| compound | space group | system | method | result | experimental value |
|---|---|---|---|---|---|
| Bi2Se | P-3m1 | +2.4% biaxial strain in the (10-10) plane, other dimensions held | DFT (PBEsol) | ⟨d_NN⟩ 3.023 Å; shortest Se–neighbor distance in the first coordination shell 2.936 Å; distance from Se to its farthest first-shell neighbor 3.321 Å | - |
| ordered In0.75Ga0.25Se | P3m1 | -1.5% uniaxial strain along [1-100], other dimensions held | PBE+D3(BJ) | m_e* 0.08 m_e | - |
| FePd | P6_3/mmc | +2% biaxial strain in the (0001) plane, other dimensions held | SevenNet-l3i5 (machine-learned potential) | strain energy per atom 14.93 meV atom⁻¹; average in-plane stress (tensile positive) 7.935 GPa | - |
| PbSnO3 | Pnma | - | PW91 | computed band gap 1.58 eV | PbSnO3 (Fd-3m): band gap 2.8 eV (powder, UV-vis diffuse reflectance) |
| Au6CdZrSe6 | R3 | at 4 GPa | HSEsol | computed band gap 0.73 eV | - |
| WVSn2S8 | C2/m | -0.75% uniaxial strain along [010] | PET-OMAD-S (machine-learned potential) | mean atomic volume 21.4 A^3/atom | - |
| Mg2Cd4S5Se | P3m1 | - | PET-OMat-S (machine-learned potential) | C44 15.77 GPa | - |
| FePtPd6 | P4/mmm | - | RPBE | total magnetic moment per atom 0.65 μ_B/atom | - |
| HfSnS4 | P-3m1 | +1.6% biaxial strain in the (0001) plane, other dimensions held | GW (G0W0 from PBE) | computed band gap 1.85 eV | - |
| ordered Hf0.75Zr0.25Mo2 | R3m | +1.6% biaxial strain in the (0001) plane, other dimensions held | PET-OMAD-S (machine-learned potential) | strain energy per atom 10.71 meV atom⁻¹; average in-plane stress (tensile positive) 5.935 GPa | - |
| BP | P6_3/mmc | - | HSE03 | computed band gap 0.00 eV | BP (zincblende, F-43m): band gap 2.1 eV (300 K) |
| WMo3S8 | P-6m2 | +2% biaxial strain in the (0001) plane | DFT (PBE) | directionally averaged hole effective mass (harmonic mean) 0.619 m_e | - |